r2SCAN+rVV10 gives Ag1 I1 Te2 Tl4 (space group I4/mcm) a cell volume per atom of 31.7 A^3/atom.

r²SCAN gives Hf2 O8 Ta1 Y1 (space group P2/c) a cell volume per atom of 11.7 A^3/atom.

r²SCAN gives Al2 O3 (space group Pbcn) a cell volume per atom of 8.3 A^3/atom. In experiments on Al2 O3 (R-3c), the volume is 8.47 Å³/atom (diffraction).

r2SCAN+U predicts that Mg1 O2 V1 (space group P4/mmm) has a ΔHf of -2.57 eV/atom.

phonons alone in PBEsol, at 300 K predicts that La2 Lu1 Th1 (space group P-3m1) has an electron λ_mfp(300 K) of 2.1 nm.

r2SCAN+rVV10 predicts that RbPd2Se3 (space group P-3m1) has a ΔHf of -0.68 eV/atom.

optB86b-vdW gives H4 N2 Pd1 (space group Immm) a cell volume per atom of 8.6 A^3/atom.

HSE06 predicts that C2 O6 Pb1 Pd1 (space group P-1) has a calculated minimum direct band gap of 3.76 eV.